{"formula": "TaInO2", "sg": "R-3m", "xc": "MACE-MPA-0 (machine-learned potential)", "lowest zone-center optical phonon frequency (negative if imaginary) [1/cm]": 46.01}
{"formula": "Lu2ScZrP4", "sg": "P2/m, #10", "xc": "PET-OMAD-S (machine-learned potential)", "lowest zone-center optical phonon frequency (negative if imaginary) [1/cm]": 80.19}
{"formula": "Hf2Mn", "sg": "I4/mmm", "case": "on the lattice of Ta2Mn", "xc": "PET-OMat-S (machine-learned potential)", "lowest zone-center optical phonon frequency (negative if imaginary) [1/cm]": 112.4}
{"formula": "Ag3CuNi2Sn2", "sg": "Amm2, #38", "xc": "SevenNet-0 (machine-learned potential)", "lowest zone-center optical phonon frequency (negative if imaginary) [1/cm]": 50.01}
{"formula": "LaMo2Si2C", "sg": "P4/mmm, #123", "case": "uniaxial strain ∥ [110]: +2.4%", "xc": "r²SCAN", "lowest zone-center optical phonon frequency (negative if imaginary) [1/cm]": 114.3}
{"formula": "AgBS2", "sg": "C2/c, #15", "case": "-1% equibiaxial strain in (001)", "xc": "HSE06+D3", "lowest zone-center optical phonon frequency (negative if imaginary) [1/cm]": 48.86}
{"formula": "Ta3MnRh4", "sg": "I4/mmm", "xc": "r²SCAN", "lowest zone-center optical phonon frequency (negative if imaginary) [1/cm]": 72.17}
{"formula": "Si2Ge3C", "sg": "Imm2, #44", "case": "shear strain of +2.25% between the [010] and [100] directions", "xc": "MACE-MPA-0 (machine-learned potential)", "lowest zone-center optical phonon frequency (negative if imaginary) [1/cm]": 100.7}
{"formula": "AgCuGa2O4", "sg": "P-6m2", "case": "at 1.5 GPa", "xc": "HSE06", "lowest zone-center optical phonon frequency (negative if imaginary) [1/cm]": 41.74}
{"formula": "pseudowollastonite-type strontium metasilicate", "case": "+2.4% equibiaxial strain in (001)", "xc": "GGA-PBEsol", "lowest zone-center optical phonon frequency (negative if imaginary) [1/cm]": 80.37, "⟨ε∞⟩": 2.782, "n∞ (orientational average)": 1.668, "experimental value": "unstrained SrSiO3 (C2/c): refractive index 1.596 (at 656 nm, least principal value, immersion method)"}
{"formula": "MoPt2", "sg": "Immm, #71", "case": "+1.6% equibiaxial strain in (100)", "xc": "HSE06", "lowest zone-center optical phonon frequency (negative if imaginary) [1/cm]": 105.5}
{"formula": "ordered In0.4Al0.6P", "sg": "I-4m2, #119", "case": "P = 1 GPa", "xc": "PET-MAD-S 1.6 (machine-learned potential)", "lowest zone-center optical phonon frequency (negative if imaginary) [1/cm]": 60.69}
{"formula": "InRhPdZn", "sg": "F-43m, #216", "case": "lattice parameters set to CdRhPdZn values", "xc": "GGA-PBEsol", "lowest zone-center optical phonon frequency (negative if imaginary) [1/cm]": 145.9}
{"formula": "nickel oxide", "sg": "P3m1, #156", "xc": "GGA-PBEsol", "lowest zone-center optical phonon frequency (negative if imaginary) [1/cm]": 35.90}
{"formula": "A15 V3Ir", "case": "uniaxial strain ∥ [001]: +3%", "xc": "GGA-PBEsol", "lowest zone-center optical phonon frequency (negative if imaginary) [1/cm]": 128.9}
{"formula": "Au10InSn", "sg": "C2/m, #12", "xc": "GGA-PBEsol", "lowest zone-center optical phonon frequency (negative if imaginary) [1/cm]": 37.15}